At the GFN1-xTB (tight binding) level, In₃GaAl₂As₆ (P3m1) shows a mean atomic volume of 24.7 Å^3/atom.
At the DFT-r2SCAN level, Ca₄InBi (P4mm) shows a mean atomic volume of 33.9 Å^3/atom.
At the MACE-MPA-0 (machine-learned potential) level, Ga2AlBN4 (Pm) shows a mean atomic volume of 9.8 Å^3/atom.
According to DFT-PBEsol, Hg₃SeTe₂ (P3m1) has a mean atomic volume of 32.7 Å^3/atom.
At the DFT-PBE level, ordered Si₀.₁₂₅Ge₀.₈₇₅ (Pmm2) shows a mean atomic volume of 23.5 Å^3/atom.
According to PW91, ordered CdSe₀.₂₅Te₀.₇₅ (Cm) (+2.4% biaxial strain in the (100) plane) has a mean atomic volume of 35.6 Å^3/atom.
At the DFT-PBE level, Ge3Si (R-3m) (+0.5% biaxial strain in the (0001) plane) shows a mean atomic volume of 23.1 Å^3/atom.
At the PBE+D3 level, ordered Mg₀.₂Zn₀.₈Se (R3m) shows a mean atomic volume of 23.9 Å^3/atom.
At the PET-OMat-S (machine-learned potential) level, cadmium sulfide (P3m1) (-1.5% biaxial strain in the (0001) plane) shows a mean atomic volume of 25.7 Å^3/atom. Measurements on unstrained CdS (F-43m) find a volume of 24.81 Å³/atom (diffraction).
According to SevenNet-l3i5 (machine-learned potential), Cr2CN (P-6m2) (-3% uniaxial strain along [0001]) has a mean atomic volume of 8.4 Å^3/atom.
At the DFT-PBEsol level, HfZr₂O₆ (Immm) (at 1.5 GPa) shows a mean atomic volume of 10.7 Å^3/atom.
According to DFT-r2SCAN, YLuO₃ (P2₁/m) has a mean atomic volume of 12.9 Å^3/atom.
According to revPBE, CoAg (P6̄m2) (no spin) has a mean atomic volume of 14.5 Å^3/atom.
According to DFT-r2SCAN, RbScTi₂O₆ (I4̄2m) (at 2.5 GPa) has a mean atomic volume of 11.2 Å^3/atom.
According to PBE+D3(BJ), TaWMo₂Se₈ (Cm) (+0.75% uniaxial strain along [010]) has a mean atomic volume of 20.2 Å^3/atom.
At the PBE+D3(BJ) level, SnWS₃Se (P3m1) shows a mean atomic volume of 20.2 Å^3/atom.
According to PET-OMat-S+D3(BJ) (machine-learned potential), manganese dioxide (P4₂nm) (+1% biaxial strain in the (001) plane) has a mean atomic volume of 9.8 Å^3/atom. As measured, unstrained MnO2 (P42/mnm) has a volume of 9.21 Å³/atom (diffraction).
According to PET-OMAD-S+D3(BJ) (machine-learned potential), α-silicon nitride (-0.8% uniaxial strain along [0001]) has a mean atomic volume of 10.4 Å^3/atom. In the lab, unstrained Si3N4 (P31c) shows a volume of 10.49 Å³/atom (diffraction).
At the MACE-MPA-0 (machine-learned potential) level, NbSiO₄ (P2) shows a mean atomic volume of 18.3 Å^3/atom.
According to PBEsol+D3(BJ), cristobalite-type BPO4 (I-4) has a mean atomic volume of 10.4 Å^3/atom. In the lab, it shows a volume of 10.38 Å³/atom (diffraction).
At the PBE+D3(BJ) level, ScIn2P2Bi (P-6m2) shows a mean atomic volume of 29.5 Å^3/atom.
At the PET-OMAD-S (machine-learned potential) level, Zr₂Al₃C₄ (P6₃/mmc) shows a mean atomic volume of 11.9 Å^3/atom.
At the DFT-PBEsol level, fluorite-type cobalt disilicide (Fm3̄m) (at 4 GPa) shows a mean atomic volume of 12.3 Å^3/atom. Experimentally, CoSi2 (Fm-3m) at ambient pressure has a volume of 12.87 Å³/atom (diffraction).
According to PBE+D3, BiSbTe₃ (P2/m) (+3% uniaxial strain along [010]) has a mean atomic volume of 34.6 Å^3/atom.